Calculated properties

Formula & Symmetry & Case & Functional & Remark & V/N [Å^3/atom] & lab value \\
\hline
NbP & P-6m2 & -0.75% biaxial strain in the (10-10) plane & optB88-vdW & - & 16.2 & - \\
Co3Pd & R-3m, No. 166 & -0.75% isotropic strain within the (0001) plane & PBE & - & 12.0 & - \\
PdIrMn6 & P-6m2, No. 187 & - & PW91 & doubtful & 11.8 & - \\
InF3 & Pm-3m, No. 221 & - & PBE & - & 18.4 & InF3 (R-3c): volume 15.19 Å³/atom (diffraction) \\
CaBe2CS & P3m1 & +3.6% biaxial strain in the (0001) plane & revPBE & - & 14.1 & - \\
TaGe & F-43m & - & CHGNet 0.3.0 (machine-learned potential) & - & 25.9 & - \\
Ti3ZrO8 & P1, No. 1 & +1% isotropic strain within the (001) plane & rigid-ion Morse (force field) & doubtful & 12.3 & - \\
VTi3Si3Ge & Pm, No. 6 & - & PBE & - & 14.8 & - \\
Mo4STe7 & P3m1, No. 156 & -1.2% isotropic strain within the (0001) plane & rev-vdW-DF2 & - & 23.9 & - \\
HfMgK2O4 & C2/m, No. 12 & -2% [001] uniaxial strain & PBE & - & 13.9 & - \\
ZnSnO2 & R-3m, No. 166 & - & rev-vdW-DF2 & - & 15.4 & - \\
ZrGe2SiO8 & Cmmm, No. 65 & - & r2SCAN & - & 9.8 & - \\
ZrHfN2 & P-3m1, No. 164 & - & r2SCAN & - & 11.8 & - \\
V2Ti3N5 & R-3m, No. 166 & +3% [0001] uniaxial strain & GFN1-xTB (tight binding) & - & 8.5 & - \\
AuMnAs & P4/nmm & - & PET-OMat-S (machine-learned potential) & not the ground state & 18.1 & - \\
Ba3B2Mn3O12 & P-62m, No. 189 & - & PBE+U & - & 12.6 & - \\
GaAl5P6 & Cm & -1.6% uniaxial strain along [010] & SevenNet-0 (machine-learned potential) & - & 20.7 & - \\
Se & C2/m, No. 12 & - & r2SCAN & - & 22.9 & Se (P21/c): volume 29.25 Å³/atom (150 K, diffraction) \\
TaTiSr2O6 & P4/mmm, No. 123 & +1.5% isotropic strain within the (001) plane & PET-MAD-S 1.6 (machine-learned potential) & - & 12.9 & - \\
rock salt RbI & - & - & RPBE & - & 58.2 & volume 49.21 Å³/atom (diffraction) \\
Ti5C2N3 & R-3m & - & SCAN & - & 9.7 & - \\
W3MoS8 & P-6m2 & +2.4% biaxial strain in the (0001) plane & PET-OMat-S+D3(BJ) (machine-learned potential) & - & 18.3 & - \\
AlPtMo6 & Pm-3, No. 200 & +2.25% [111] uniaxial strain & MACE-MPA-0 (machine-learned potential) & - & 15.8 & - \\
AlIn2P2Sb & Imm2, No. 44 & - & PBEsol & - & 26.3 & - \\
ZnCdMg2S4 & P4mm, No. 99 & - & PET-OMAD-S (machine-learned potential) & - & 17.7 & - \\
2H-WSe2 & P6_3/mmc, No. 194 & -2% isotropic strain within the (0001) plane & LDA & - & 19.0 & unstrained WSe2 (P63/mmc): volume 20.26 Å³/atom (diffraction) \\
Pt2GeSi & P4/mmm & at 4 GPa & r2SCAN & - & 15.2 & - \\
NiCoMn2Ge2 & P-6m2, No. 187 & -0.5% isotropic strain within the (0001) plane & PBEsol & - & 11.8 & - \\
AlScN2 & P3m1, No. 156 & - & PBEsol & - & 12.3 & - \\
ZrSi3O8 & Fmm2, No. 42 & - & LDA & - & 20.1 & - \\
Al3YLa2O9 & Cmmm, No. 65 & - & PBE & - & 10.8 & - \\
Sb4S3Se3 & P2_1/m, No. 11 & -0.5% isotropic strain within the (001) plane & r2SCAN+D3(BJ) & - & 25.9 & - \\